## ordered Rb0.5Na0.5InTe2 (I422, tetragonal)
DFT-HSE06 results
calculated least direct gap: 1.90 eV

## CuBeP (F-43m, cubic)
HSEsol results
calculated least direct gap: 2.27 eV
density: 4.60 g/cm³
energy above competing phases: 72 meV/atom

## NiV(OH)6 (P1, triclinic)
r²SCAN+U+rVV10 results
calculated least direct gap: 1.52 eV

## Cs3CoO3I (P21/m)
r²SCAN+U+rVV10 results
calculated least direct gap: 1.08 eV

## AgI8Br (C2, monoclinic)
DFT-HSE06 results
calculated least direct gap: 1.69 eV

## Lu2TeO6 (Pnnm)
DFT-HSE06 results
calculated least direct gap: 5.24 eV
density: 7.33 g/cm³
energy above competing phases: 41 meV/atom

## LaBSe3 (Pna21)
DFT-PBE results
calculated least direct gap: 1.95 eV

## Na2Mn2Cl7 (C2/m, monoclinic)
r²SCANh results
calculated least direct gap: 0.82 eV
density: 2.58 g/cm³

## sodium tetrafluoroaurate(III) (NaAuF4) (I4/mcm, tetragonal)
DFT-HSE06 results
calculated least direct gap: 4.45 eV
density: 5.70 g/cm³
energy above competing phases: -85 meV/atom
lab value: density = 5.88 g/cm³ (KBrF4 type, powder, X-ray density)

## TbBiF6 (Fm-3m)
DFT-HSE06 results
remark: 4f levels left out
calculated least direct gap: 6.80 eV

## AgSe3I (Pmna, orthorhombic)
DFT-HSE06 results
calculated least direct gap: 2.23 eV

## lithium borofluoride (LiBF4) (Cmcm, orthorhombic)
DFT-HSE06 results
calculated least direct gap: 11.08 eV
density: 2.43 g/cm³
energy above competing phases: 19 meV/atom
lab value: LiBF4 (orthorhombic): density = 1.967 g/cm³

## YAgTe2 (P-42_1m, tetragonal)
DFT-HSE06 results
calculated least direct gap: 1.48 eV

## Li3ZnH5 (I4/mcm)
DFT-r2SCAN results
calculated least direct gap: 4.22 eV

## CsHgPb (I-4, tetragonal)
DFT-HSE06 results
calculated least direct gap: 0.85 eV

## Ba4Cu2Sc2O9 (Fmmm, orthorhombic)
DFT-r2SCAN results
calculated least direct gap: 0.85 eV

## CsInSn2Te6 (P-31m, trigonal)
DFT-HSE06 results
calculated least direct gap: 0.82 eV

## RbInCrF4 (Cm, monoclinic)
r²SCANh results
calculated least direct gap: 2.98 eV
density: 3.89 g/cm³

## Lu3FeO6 (Amm2, orthorhombic)
DFT-HSE06 results
calculated least direct gap: 3.77 eV

## CmWO3N (P-1, triclinic)
r²SCAN+rVV10 results
calculated least direct gap: 2.81 eV

## Cs3Au3Sb2 (Cmcm, orthorhombic)
DFT-r2SCAN results
calculated least direct gap: 1.39 eV

## TlYBeBr7 (P-3, trigonal)
r²SCAN+rVV10 results
calculated least direct gap: 1.51 eV

## CZGeS (Cu2ZnGeS4) (P-42m, tetragonal)
DFT-HSE06 results
calculated least direct gap: 1.38 eV
lab value: Cu2ZnGeS4 (Pmn21): smallest direct gap = 2.38 eV (300 K, electrolyte electroreflectance)

## BeHCl (Cmc2_1, orthorhombic)
DFT-HSE06 results
calculated least direct gap: 7.03 eV